Computed values

LDA run on Co2Fe3 [P-3m1] (remark: doubtful: it includes the strain energy of another functional's geometry) finished: E_f = 0.4 eV atom⁻¹
PET-OMAD-S (machine-learned potential) run on Ga3B3As4Sb2 [P3m1] finished: E_f = 0.1 eV atom⁻¹
PBEsol run on Ga2NiZr6 [P-62m] finished: E_f = -0.4 eV atom⁻¹
HSE06 run on Cr3Ge [Fm-3m] (remark: doubtful: it includes the strain energy of another functional's geometry) finished: E_f = 0.2 eV atom⁻¹
SevenNet-l3i5 (machine-learned potential) run on AuGa2NiZn4 [P4/mmm] finished: E_f = -0.1 eV atom⁻¹
PET-OMat-S (machine-learned potential) run on Cl6MgNa2Sn [R3] finished: E_f = -1.7 eV atom⁻¹
HSE06 run on HZnOF [Pmn21] finished: E_f = -1.7 eV atom⁻¹
MACE-MPA-0 (machine-learned potential) run on AgCrTe2 [Cm] (remark: not the ground state) finished: E_f = -0.2 eV atom⁻¹
PBEsol run on Ge3Pu [Pm-3m] (remark: not the ground state) finished: E_f = -0.5 eV atom⁻¹
r2SCAN run on rutile O2Ta finished: E_f = -2.8 eV atom⁻¹
MS2 run on AlGa2P3 [Cm], Cm ordering, 44% unlike pairs (remark: doubtful: it includes the strain energy of another functional's geometry) finished: E_f = -0.5 eV atom⁻¹
r2SCAN run on Mn5Ru [Amm2] (remark: doubtful: a missing or small moment may come from starting with too little spin, or none) finished: E_f = 0.5 eV atom⁻¹
r2SCAN+rVV10 run on MoTe6V2 [P-6m2] finished: E_f = -0.4 eV atom⁻¹
PBEsol run on Co2Sn3Zr3 [P-62m] finished: E_f = -0.5 eV atom⁻¹
RPA@r2SCAN run on CNb2O2 [R-3m] finished: E_f = -1.7 eV atom⁻¹
MACE-MPA-0 (machine-learned potential) run on CoGe4Ni2 [R-3m] finished: E_f = -0.2 eV atom⁻¹
r2SCAN run on MoReSe2Te2 [P-6m2] (remark: doubtful: it includes the strain energy of another functional's geometry) finished: E_f = -0.2 eV atom⁻¹
PET-OMat-S (machine-learned potential) run on InMg5Ru4 [P4/mmm] finished: E_f = 0.2 eV atom⁻¹
LDA run on SrGa2 [P6/mmm] finished: E_f = -0.5 eV atom⁻¹
MACE-MPA-0 (machine-learned potential) run on CoPtSi4 [R-3m] finished: E_f = -0.4 eV atom⁻¹
PBEsol run on CGe9Si2 [P3m1] finished: E_f = 0.3 eV atom⁻¹
PET-OMat-S (machine-learned potential) run on Mg2HgZnS4 [R3m], R3m order with 10% unlike pairs finished: E_f = -0.9 eV atom⁻¹
WC run on CrO4S [C2/c] (remark: doubtful: it includes the strain energy of another functional's geometry) finished: E_f = -1.4 eV atom⁻¹
r2SCAN run on HfO8Ru2Ta [C2/m] finished: E_f = -2.3 eV atom⁻¹
PBEsol run on HfO6Y2Zn [C2/m] finished: E_f = -3.1 eV atom⁻¹
HSE06 run on Al2HfN2V [Amm2] finished: E_f = -0.5 eV atom⁻¹
PBEsol+D3 run on As4Ga2In3N [Cm] finished: E_f = -0.2 eV atom⁻¹
PET-OMat-S (machine-learned potential) run on C3Ti2V2 [R-3m] finished: E_f = -0.6 eV atom⁻¹
MACE-MPA-0 (machine-learned potential) run on Cu2GeSe3 [Cm] finished: E_f = -0.2 eV atom⁻¹ [experiment: Cu2GeSe3 (Cc): formation enthalpy -170 kJ/mol (at 298 K, by electromotive force measurements)]
BLYP run on Cu2Nb [P6/mmm] finished: E_f = 0.0 eV atom⁻¹
PBEsol run on C6CoCs2LiN6 [Fm-3m] finished: E_f = -0.2 eV atom⁻¹
rev-vdW-DF2 run on Cr3MnSe8 [R-3m] finished: E_f = -0.4 eV atom⁻¹